| compound | symmetry | system | method | remark | result | observed |
|---|---|---|---|---|---|---|
| tetragonal barium titanium sulfide | P4mm | - | GGA-PBEsol | - | volume 21.6 Å³/atom | BaTiS3 (P63/mmc): volume 22.92 Å³/atom (diffraction) |
| orthorhombic Cr2GaSe8V2 | Imm2 | - | r²SCAN | - | volume 21.4 Å³/atom | - |
| VRh3Ga2 | P4/mmm | - | GGA-PBEsol | - | heat of formation -0.60 eV per atom | - |
| wolframite indium tantalate | - | palladium atom occupying a tantalum lattice site (Pd_Ta), site fraction 1/4 | HSE12s | - | theoretical maximum bandgap in the neighbourhood of the Fermi energy 2.057 eV; theoretical energy separation between the highest filled and lowest empty states 0.620 eV; total magnetic moment per cell 1 μB; largest local spin magnetic moment μ_spin 0.383 μB | - |
| TiTaZnC | - | (11-20) film, about 9 Å thick (on the ordered crystal's own axes) | GGA-PBEsol | - | DOS within ~0.2 eV of EF 0.624 states/eV per atom | - |
| tetragonal Mg2S4SeZn3 | I-4m2 | - | PBEsol+D3(BJ) | - | CBM effective mass 0.19 m₀ | - |
| trigonal HfS6VZr | P312 | 2D sheet, layer number N = 1 | rVV10 | - | theoretical band gap 0.00 eV | - |
| cubic H6KRhSr | F-43m | neutral hydrogen vacancy (V_H), 36-atom simulation cell, with respect to the elemental phases | GGA-PBEsol | - | defect formation energy 1.51 eV | - |
| orthorhombic As3BGaIn | Imm2 | cadmium atom occupying an indium lattice site (Cd_In), site fraction 1/5 | r²SCAN | - | ΔE_sub 0.50 eV | - |
| monoclinic AsRuSe | P21/c | - | HSE06 | - | theoretical maximum bandgap in the neighbourhood of the Fermi energy 1.323 eV; theoretical energy separation between the highest filled and lowest empty states 1.323 eV | - |
| HfTiSe4 | Pc | - | HSE06 | - | mass density 7.034 g cm⁻³; average nearest-neighbor distance ⟨dNN⟩ 2.554 Å; a-axis length 6.304 Å; b-axis length 6.243 Å; cell length c 6.505 Å; conventional unit-cell parameter β 90.54 ° | - |
| ZrO2 | Pca21 | In substituting for Zr, 1 in 8 | LDA | doubtful: it includes the strain energy of another functional's geometry | ΔE_sub 8.00 eV | - |
| Co5NiAl6 | P2/m | - | HSE06 | - | theoretical band gap 0.00 eV | - |
| monoclinic Au3C6Cs2K | C2/m | - | PBEsol+D3 | doubtful: it includes the strain energy of another functional's geometry | heat of formation 0.38 eV per atom | - |
| tetragonal Mn2PdPt9 | P4/mmm | neutral platinum vacancy (V_Pt) (site 1 of 4), 48-atom simulation cell | GGA-PBEsol | doubtful | total magnetic moment per cell 34.49 μB | - |
| Fe7B3 | P63mc | neutral B-on-Fe antisite (site 1 of 3), 40-atom cell | OFR2 | - | DOS within ~0.4 eV of EF 0.671 states/eV per atom; spin polarization near the Fermi level -31.96 %; total magnetic moment per cell 54.82 μB; largest local spin magnetic moment μ_spin 2.322 μB | - |
| monoclinic AgMo5 | C2/m | - | r²SCAN | - | heat of formation 0.31 eV per atom | - |
| hexagonal Ag5Se | P-62m | neutral silver vacancy (V_Ag) (next to 9 Ag and 3 Se), 36-atom cell, Ag-rich growth conditions | LDA | doubtful: it includes the strain energy of another functional's geometry | defect formation energy 0.59 eV | - |
| PtTiNb2S8 | P3m1 | neutral Nb vacancy (site 1 of 2), 36-atom cell | r2SCAN+D3(BJ) | - | average outward relaxation of the first-neighbor shell around the defect -0.042 Å; maximum host-atom displacement 0.224 Å | - |
| triclinic Bi5Fe2O12 | P-1 | selenium atom occupying an oxygen lattice site (Se_O) (site 3 of 4), site fraction 1/24 | HSE06 | not the ground state; doubtful: it includes the strain energy of another functional's geometry | ΔE_sub 1.09 eV | - |
| hexagonal Al3LaNi2 | P6/mmm | - | v2-sregTM | - | DOS within ~0.4 eV of EF 0.652 states/eV per atom | - |
| hexagonal Ni7Sc | P-6m2 | palladium atom occupying a nickel lattice site (Pd_Ni) (site 3 of 3), site fraction 1/21 | GGA-PBEsol | - | a-axis length 5.073 Å; cell length c 4.113 Å; average nearest-neighbor distance at the 12-coordinate dopant site 2.577 Å; relative change in mean atomic volume 1.784 % | - |
| tetragonal lithium aluminum telluride | I-42d | (110) facet, film thickness 6.7 Å | r²SCAN | - | surface energy per unit area 0.40 J/m^2 | - |
| trigonal AgPt | P-3m1 | (10-10) facet, film thickness 9.6 Å | N12 | doubtful: the cells may differ in a second way, such as a distortion that only some of them made, so their differences needn't come from the stated change | DOS within ~0.2 eV of EF 0.765 states/eV per atom | - |
| MnPd4Cu4 | I4/mmm | (100) surface, 7.9 Å film | HISS | - | theoretical band gap 0.00 eV | - |
| Mg2RhIn3 | Pmma | neutral Mg interstitial, 24-atom cell | GGA-PBEsol | - | DOS within ~0.4 eV of EF 0.298 states/eV per atom | - |
| tetragonal AgCa2In5 | I4/mmm | neutral interstitial hydrogen (H_i), 32-atom simulation cell, with respect to the elemental phases | r²SCAN | doubtful: a reported test of magnetic order or of stability may not show what is said of it | defect formation energy 0.06 eV | - |
| tetragonal As2In7P2Sb3 | I-4m2 | neutral antimony vacancy (V_Sb) (site 2 of 2), 28-atom simulation cell, with respect to the elemental phases | GGA-PBEsol | - | defect formation energy 2.06 eV | - |
| KNa2Au3C6 | C2/m | - | r²SCAN | - | theoretical band gap 1.73 eV | - |
| MgCd2Zn3S6 | P31m | (10-10) surface, 17.6 Å film | GGA-PBEsol | - | conduction band minimum below the vacuum level 4.03 eV | - |
| zinc selenide | - | mercury atom occupying a zinc lattice site (Hg_Zn), site fraction 1/27 | GGA-PBEsol | - | theoretical maximum bandgap in the neighbourhood of the Fermi energy 1.105 eV; theoretical energy separation between the highest filled and lowest empty states 1.105 eV | undoped ZnSe (zincblende, F-43m): band gap 2.7 eV (298 K) |
| tetragonal Al2AuSc3 | P4/mmm | (110) facet, film thickness 7.2 Å | AM05 | doubtful: it includes the strain energy of another functional's geometry | surface energy per unit area 1.50 J/m^2 | - |